| Crystal | Symmetry | Theory | Remark | Result | experiment |
|---|---|---|---|---|---|
| Er3FeSi3 | C2/m | DFT-r2SCAN | - | bulk modulus 98 GPa | - |
| Cu₄Sc₃Ge₂Si₂ | Immm, orthorhombic | DFT-r2SCAN | - | reflectance (450 nm) 50 %; reflectance (550 nm) 50 %; reflectance (633 nm) 50 %; reflectance (650 nm) 50 % | - |
| La4P3O4 | Amm2 | DFT-r2SCAN | - | states at the Fermi level 0.069 per eV per atom | - |
| CuCsCl₃ | C2/m, monoclinic | r2SCAN+rVV10 | - | effective density of valence states at 300 K 3.5e+20 per cm³; distance to the next valence band of its spin 0.09 eV; distance to the valence top of the other spin 0.20 eV | - |
| α-V₂O₅ | - | r2SCAN+rVV10 | - | bulk over shear modulus 1.99; longitudinal sound speed 6.14 km/s; transverse sound speed 3.37 km/s; mean sound speed 3.76 km/s; Debye temperature 484 K; minimum lattice thermal conductivity 1.3 W/(m K) | - |
| Sr₂Rh₄GeBi₃ | P-4m2, tetragonal | DFT-r2SCAN | - | electrons per atom (filled shells, Bi 6s) 1.7; band centre from the Fermi level (filled shells, Bi 6s) -11.63 eV; electrons per atom (filled shells, Bi 6p) 3.5; band centre from the Fermi level (filled shells, Bi 6p) -3.50 eV | - |
| IrRh₃Sr₂Sb₄ | P-4m2, tetragonal | DFT-r2SCAN | - | states at the Fermi level per eV per atom of its element (Sr 4d) 0.33; states at the Fermi level per eV per atom of its element (Rh 4d) 0.51; states at the Fermi level per eV per atom of its element (Ir 5d) 0.69; states at the Fermi level per eV per atom of its element (Sb 5s) 0.044; states at the Fermi level per eV per atom of its element (Sb 5p) 0.32 | - |
| Sr2MnAlS5 | P1 | DFT-r2SCAN | - | electron density of states mass 3.2 m_e; effective density of conduction states at 300 K 1.4e+20 per cm³; distance to the next conduction band of its spin 0.00 eV; hole mass 17 m_e; hole density of states mass 8.5 m_e; effective density of valence states at 300 K 6.2e+20 per cm³ | - |
| C₂₀H₁₅I₂NO | P-1, triclinic | r2SCAN+rVV10 | - | field gradient Vzz (O) -14.6 ×10²¹ V/m²; field gradient's asymmetry (O) 0.23; quadrupole coupling size (O) 9.06 MHz; highest NQR line (O) 2.69 MHz; field gradient Vzz (N) -8.82 ×10²¹ V/m²; field gradient's asymmetry (N) 0.06 | - |
| Pa2O3Br4 | C2/m | r2SCAN+rVV10 | - | energy above hull 35 meV/atom; cohesive energy 5.81 eV/atom; density 6.71 g/cm³; formation energy with spin-orbit coupling -2.692 eV/atom | - |
| AlFe₈Ta₂Ti | P3m1, trigonal | DFT-r2SCAN | metallic, and in good metals electrons carry most of the heat | bulk over shear modulus 1.74; longitudinal sound speed 5.57 km/s; transverse sound speed 3.18 km/s; mean sound speed 3.53 km/s; Debye temperature 446 K; minimum lattice thermal conductivity 1.2 W/(m K) | - |
| RhY₂Ge | P2₁/m, monoclinic | DFT-r2SCAN | - | mean Bader charge (Y) 1.62 e; mean Bader charge (Rh) -1.80 e; mean Bader charge (Ge) -1.43 e | - |
| ScNb2Pd9 | I4/mmm | DFT-r2SCAN | - | interband ε2 (3 eV) 32; interband ε2 (5 eV) 7.6 | - |
| α-BiB3O6 | C2 | r2SCAN shifted to the HSE06 gap | - | refractive index at long wavelengths 1.80; electronic permittivity 3.25; refractive index at 589 nm 1.83; birefringence at long wavelengths 0.116; birefringence at 589 nm 0.123; Abbe number 42 | refractive index = 1.9518 (at 589 nm, greatest principal value), electronic permittivity = 3.3 (monoclinic, single crystal, along c, 300 K, polarized IR reflectivity) |
| W₃TiP₄ | Pm, monoclinic | DFT-r2SCAN | - | reflectance (450 nm) 45 %; reflectance (550 nm) 50 %; reflectance (633 nm) 54 %; reflectance (650 nm) 54 % | - |
| Co₃Nb₃C | Fd-3m, cubic | DFT-r2SCAN | - | magnetisation 0.56 T; spin polarisation at Fermi level -5 % | - |